{"formula": "Na3RbAg2Bi2", "sg": "Pm, #6", "xc": "PET-OMat-S+D3(BJ) (machine-learned potential)", "V/N [Å^3/atom]": 29.4}
{"formula": "VWP2", "sg": "P-3m1", "xc": "r²SCAN+SOC", "V/N [Å^3/atom]": 13.8}
{"formula": "RhPdCuAl", "sg": "F-43m, #216", "case": "at 12 GPa", "xc": "SOGGA", "V/N [Å^3/atom]": 12.3}
{"formula": "Cu2ZnSnS4", "sg": "P-42m, #111", "xc": "WC", "V/N [Å^3/atom]": 19.8, "experiment": "Cu2ZnSnS4 (I-4): volume 20.02 Å³/atom (293 K, diffraction)"}